First-principles data

formula	symmetry	system	functional	remark	result	expt.
ordered Zr1.5Ti1.5Te2	Amm2	-	HSE06+D3(BJ)	-	formation energy per atom -0.74 eV atom⁻¹	-
Al2 Au1 Nb1	P4/mmm	-2% isotropic strain within the (100) plane	optB88-vdW	-	average volume per atom 16.0 Å^3/atom	-
La1 Pd2 Sb2 Sr1	P-3m1	-	OFR2	-	average volume per atom 25.8 Å^3/atom	-
Br2 Cd1 Cl2 Cs2	I4/mmm	-	r2SCAN+D3(BJ)-ATM	-	average volume per atom 35.3 Å^3/atom	-
Bi1 Cu3 S4	I-42m	-	WC	-	average DOS within approximately ±0.4 eV of the Fermi level 0.588 states/eV per atom	-
rock-salt AlN	-	under biaxial strain of -1.5% in the (111) plane, other dimensions fixed	r²SCAN	-	⟨d_NN⟩ 1.997 angstrom; min. Al–1NN distance 1.997 angstrom; maximum first-shell bond length around aluminum 1.997 angstrom	-
Ge1 Mg1 Se4 Zn1	I-4	-	r²SCAN	-	hole effective mass (harmonic mean over directions) 0.434 mₑ; isotropic shear modulus μ (Hill approximation) 21.73 GPa; polycrystalline Young's modulus (Hill) 54.85 GPa; elastic constant C11 57.05 GPa; elastic constant C12 30.85 GPa; elastic constant C13 29.10 GPa	-
WC-type TaN	-	-0.75% isotropic strain within the (10-10) plane	HSE06	without LO-TO splitting	highest-frequency Γ mode without LO–TO splitting 588 cm⁻¹	-
Ni2Al	Fd-3m	on the lattice of Ni2In	LDA	-	average DOS within approximately ±0.2 eV of the Fermi level 1.354 states/eV per atom; maximum atom-resolved spin moment 0.000 Bohr magnetons	-
infinite-layer SrCuO2	-	-0.8% isotropic strain within the (001) plane	optPBE-vdW	without LO-TO splitting	highest-frequency Γ mode without LO–TO splitting 510 cm⁻¹	unstrained SrCuO2 (Cmcm): highest zone-centre phonon 580 cm⁻¹ (single crystal, polarized far-infrared reflectivity fit)
Cd1 P2 Sr2	Cmc21	-	LDA	doubtful: it includes the strain energy of another functional's geometry	formation energy per atom -0.95 eV atom⁻¹	-
Zn4SeTe3	Amm2	-	TASK	-	calculated minimum direct energy gap 2.005 eV	-
Ba1 La2 O6 Sn1	R3	-	HSEsol+SOC	without LO-TO splitting	highest-frequency Γ mode without LO–TO splitting 590 cm⁻¹	-
Ca1 Mg2 N2	P-3m1	ε = -2.25% along [0001], all other strain components zero	r²SCAN	-	calculated minimum direct energy gap 2.910 eV	unstrained Ca1 Mg2 N2 (trigonal P-3m1): band gap 3.2 eV (powder, 300 K, diffuse reflectance)
LaAg4	I4/mmm	-	r2SCAN+D4+SOC	doubtful: it includes the strain energy of another functional's geometry	formation energy per atom -0.17 eV atom⁻¹	-
Cl4 Mo1 O1 Tl1	C2	-0.75% isotropic strain within the (100) plane	vdW-DF-C09	-	total magnetic moment per atom 0.14 Bohr magnetons per atom	-
P2 Pd1	C2/c	-0.8% strain applied along the [001] axis	PBEsol+DMFT	-	calculated energy band gap 0.81 eV	unstrained P2 Pd1 (C2/c): band gap 0.65 eV
HfPd2Si	P63/mmc	-	GGA-PBEsol	-	average volume per atom 16.0 Å^3/atom	-
C1 Si7	Pmm2	ε = -2.4% along [100], all other strain components zero	HSE03	-	calculated energy band gap 0.00 eV	-
As1 Cu1 Ga1 Pd4	P4/mmm	-	GGA-PBEsol	-	formation energy per atom -0.43 eV atom⁻¹	-
Ta2 Ti1 W5	Pmm2	-	GGA-PBEsol	-	average DOS within approximately ±0.2 eV of the Fermi level 0.893 states/eV per atom; isotropic shear modulus μ (Hill approximation) 82.66 GPa; polycrystalline Young's modulus (Hill) 224.1 GPa; Poisson's ratio ν_H in the Hill approximation 0.356; v_L (polycrystal) 4.684 km s⁻¹; speed of sound (shear waves, polycrystal) 2.216 km s⁻¹	-
NiSi	Pmmn	-	GGA-PBEsol	-	average volume per atom 11.2 Å^3/atom	NiSi (Pnma): volume 12.10 Å³/atom (diffraction)
Al4 As4 Ga1 In1 P2	Cm	+3% isotropic strain within the (100) plane	GGA-PBEsol	without LO-TO splitting	highest-frequency Γ mode without LO–TO splitting 397 cm⁻¹	-
Al3 Pt1 Sn2 Y3	P-62m	fixed Y3CoAl3Sn2 cell	r²SCAN	-	resistivity ρ at 300 K 56.1 μΩ cm	-